When NaAlSe2 (space group No. 5) is calculated with LMBJ (remark: doubtful: the run may have ended in a false, metastable or unconverged electronic or spin state), the hole mass (harmonic mean over directions) is 2.165 m_e.

When Te2PtS6 (space group No. 12) is calculated with r2SCAN+D3(BJ), the lattice constant a is 11.62 Å, the lattice constant b is 3.611 Å, the lattice constant c is 11.02 Å, the density is 4.985 g/cm³, the mean distance to the nearest neighbour is 2.454 Å and the β of the conventional cell is 112.1 °.

We ran vdW-DF2 on SrPbAlTaO6 (space group No. 216) and found that its shear modulus (Hill average) is 89.62 GPa, its Young's modulus (Hill average) is 226.8 GPa, its highest zone-centre vibration of the computed cell is 782.3 cm⁻¹, its Poisson's ratio (Hill average) is 0.266, its longitudinal speed of sound in a polycrystal is 6.013 km/s and its transverse speed of sound in a polycrystal is 3.397 km/s.

We ran MACE-MPA-0 (machine-learned potential) on LaTaNi2Ge2 (space group P-3m1) and found that its volume is 17.9 Å³ per atom.

We ran PBEsol on BeCdSe2 (space group No. 115) ((001)-plane biaxial strain: +0.5%) and found that its volume is 22.1 Å³ per atom.

We ran MACE-MPA-0 (machine-learned potential) on InAl4PSb4 (space group No. 160) and found that its formation energy is -0.17 eV per atom.

We ran r²SCAN on Ti2Se (space group No. 194) and found that its volume is 17.5 Å³ per atom. In the lab, Ti2Se (Pnnm) shows a volume of 16.46 Å³/atom (diffraction).

We ran HSE06+D3(BJ) on NbTiS4 (space group No. 2) and found that its calculated band gap is 0.00 eV.

When RhAl3 (space group Cmcm) is calculated with PBEsol, the lowest optical phonon at the zone centre (negative if imaginary) is 126.5 cm⁻¹, the electron-phonon coupling constant λ is 0.373 and the electrons' mean free path at 300 K is 9.357 nm.

When SiO2 (space group No. 182) ([0001] axis strained uniaxially by +0.8%) is calculated with HSE06 (remark: without LO-TO splitting), the highest zone-center phonon is 1252 cm⁻¹. As measured, unstrained SiO2 (P42/mnm) has a highest zone-centre phonon of 966.2 cm⁻¹ (Raman).

When Sn2Cd2Se3Te (space group No. 6) is calculated with HSE06, the calculated band gap is 0.00 eV.

We ran PBEsol on Pb3Sn2S2Se3 (space group No. 160) and found that its volume is 26.5 Å³ per atom.

When KBiO2 (space group No. 15) ((010)-plane biaxial strain: +3%) is calculated with B1WC, the calculated band gap is 2.75 eV.

When TiAg3 (space group No. 194) ((0001)-plane biaxial strain: +2%) is calculated with MACE-MPA-0 (machine-learned potential), the lowest optical phonon at the zone centre (negative if imaginary) is 48.22 cm⁻¹.

We ran rVV10 on 2H-WTe2 (space group P63/mmc) and found that its mean lattice thermal conductivity at 300 K is 14.00 W/(m K), its lattice thermal conductivity across the c axis at 300 K is 19.85 W/(m K) and its mean lattice thermal conductivity at 300 K with a single isotope of each element is 14.40 W/(m K).

We ran r²SCAN on Mg2SiO4 (space group No. 164) ((0001)-plane biaxial strain: +2%) and found that its lattice constant a is 6.058 Å, its lattice constant c is 4.743 Å, its density is 3.099 g/cm³, its mean distance to the nearest neighbour is 1.777 Å, its shortest distance from O to its first shell of neighbours is 1.616 Å and its longest distance from O to its first shell of neighbours is 1.658 Å. In the lab, unstrained Mg2SiO4 (forsterite, Pnma) shows a density of 3.222 g/cm³.